{"compound": "LaCoGe", "space_group": "P4/nmm, No. 129", "system": "ferromagnetic", "method": "HSE06", "computed bandgap energy [eV]": 0.00}
{"compound": "C₆H₃I₂NSe₃", "space_group": "P-1, No. 2", "system": "under uniaxial strain of +1.5% in the [010] direction", "method": "LDA", "computed bandgap energy [eV]": 0.42}
{"compound": "Ca₃Mg₆Sb₂PAs₃", "space_group": "P31m, No. 157", "method": "sX-LDA", "computed bandgap energy [eV]": 1.42}
{"compound": "YC₁₂", "space_group": "Fm-3m, No. 225", "system": "in the unit cell of YB₁₂", "method": "HSE06", "computed bandgap energy [eV]": 0.00}
{"compound": "Fe₇Cu", "space_group": "Fm-3m, No. 225", "method": "r2SCAN+rVV10", "computed bandgap energy [eV]": 0.00}
{"compound": "Pb₃CdSeTe₃", "space_group": "Cm, No. 8", "system": "(001) biaxial strain, ε = +2%", "method": "GLLB-SC", "computed bandgap energy [eV]": 1.29}
{"compound": "LaLuAl₂O₆", "space_group": "P4/mmm, No. 123", "system": "at 12 gigapascals", "method": "HSE06", "computed bandgap energy [eV]": 4.76}
{"compound": "CuTiN₂", "space_group": "Pnma, No. 62", "method": "HSE06", "computed bandgap energy [eV]": 0.00}
{"compound": "Y₂Pd₂O₅", "space_group": "P4₂/m, No. 84", "system": "in the unit cell of Y₂Co₂O₅", "method": "optB88-vdW", "computed bandgap energy [eV]": 1.51}
{"compound": "Ga4NP2As", "space_group": "Cm", "method": "HSE12", "computed bandgap energy [eV]": 0.71}
{"compound": "CdSnO₃", "space_group": "R32, No. 155", "system": "ordered R3 structure with 75% unlike-atom pairs", "method": "HISS", "computed bandgap energy [eV]": 3.14, "expt.": "CdSnO3 (perovskite): band gap 3.0 eV"}
{"compound": "WCo₃", "space_group": "Pm-3n, No. 223", "method": "TPSS", "computed bandgap energy [eV]": 0.00}
{"compound": "inverse perovskite Ba₃GeO", "space_group": "Pnma, No. 62", "system": "applied [001]–[100] shear of +1.2%", "method": "r2SCAN", "computed bandgap energy [eV]": 0.50, "expt.": "unstrained Ba3GeO (orthorhombic inverse perovskite, Pnma): band gap 0.58 eV (ceramic, 300 K, diffuse reflectance)"}
{"compound": "Hf2WAl2Ga", "space_group": "C2/m", "system": "+4.5% shear strain between [001] and [010]", "method": "PBEsol", "computed bandgap energy [eV]": 0.00}
{"compound": "WAlO₄", "space_group": "C2/m, No. 12", "method": "HSE06", "computed bandgap energy [eV]": 2.36}
{"compound": "Sr2RuZnO6", "space_group": "C2/m", "method": "SOGGA", "computed bandgap energy [eV]": 0.00}
{"compound": "ZnO", "space_group": "P3m1, No. 156", "system": "under uniaxial strain of -1.2% in the [11-20] direction", "method": "HSE06", "computed bandgap energy [eV]": 2.40, "expt.": "unstrained ZnO (phase not stated): band gap 3.4 eV (bulk, experimental value)"}
{"compound": "Co₃Al₄", "space_group": "I4/mmm, No. 139", "system": "(001) biaxial strain, ε = +1.5%", "method": "OFR2", "computed bandgap energy [eV]": 0.00}
{"compound": "CsKTeF₆", "space_group": "P312, No. 149", "method": "DD-RSH-CAM", "computed bandgap energy [eV]": 8.42}
{"compound": "ordered Zn₀.₅Hg₀.₅S₀.₅Se₀.₅", "space_group": "P3m1, No. 156", "method": "HSE06", "computed bandgap energy [eV]": 1.23}
{"compound": "Sn₂TiO₄", "space_group": "P4₂/mbc, No. 135", "system": "under uniaxial strain of -3% in the [110] direction", "method": "PBEsol", "computed bandgap energy [eV]": 0.95, "expt.": "unstrained Sn2TiO4 (P42/mbc): band gap 1.5 eV (powder, surface photovoltage spectroscopy)"}
{"compound": "Ge₃Si₄C₃", "space_group": "R3m, No. 160", "system": "at 6 gigapascals", "method": "TM", "computed bandgap energy [eV]": 0.00}
{"compound": "RuPt₂AgAl₄", "space_group": "Pmmm, No. 47", "method": "LDA", "computed bandgap energy [eV]": 0.00}
{"compound": "MnTe", "space_group": "P6₃/mmc, No. 194", "system": "(0001) biaxial strain, ε = -1%", "method": "PBEsol", "computed bandgap energy [eV]": 0.00, "expt.": "unstrained MnTe (hexagonal, P63/mmc): optical gap 1.25 eV (300 K, optical absorption and reflection)"}
{"compound": "In₄Al₂N₃Sb₃", "space_group": "P3m1, No. 156", "system": "at 0.5 gigapascals", "method": "rev-vdW-DF2", "computed bandgap energy [eV]": 0.00}
{"compound": "ordered Hf₀.₅Ti₀.₅As₀.₅Sb₀.₅", "space_group": "P3m1, No. 156", "system": "ordered P3m1 structure with 38% unlike-atom pairs", "method": "HSE06", "computed bandgap energy [eV]": 0.00}
{"compound": "ordered CdTe₀.₃₇₅Se₀.₆₂₅", "space_group": "Cm, No. 8", "method": "LDA", "computed bandgap energy [eV]": 0.33}
{"compound": "ordered Mg₀.₂₅Cd₀.₂₅Zn₀.₅O", "space_group": "P3m1, No. 156", "method": "HSE06@PBE", "computed bandgap energy [eV]": 1.97}
{"compound": "VPd₃", "space_group": "Fmmm, No. 69", "method": "WC", "computed bandgap energy [eV]": 0.00}
{"compound": "ZrMo2Se4Te2", "space_group": "Cm", "system": "+1.5% biaxial strain in the (010) plane", "method": "rVV10", "computed bandgap energy [eV]": 0.00}
{"compound": "AuSnBi", "space_group": "I4mm, No. 107", "system": "in the unit cell of AgSnBi", "method": "rev-vdW-DF2", "computed bandgap energy [eV]": 0.00}
{"compound": "C₆H₁₄P₄O₄Te₂", "space_group": "P-1, No. 2", "method": "r2SCAN0", "computed bandgap energy [eV]": 1.96}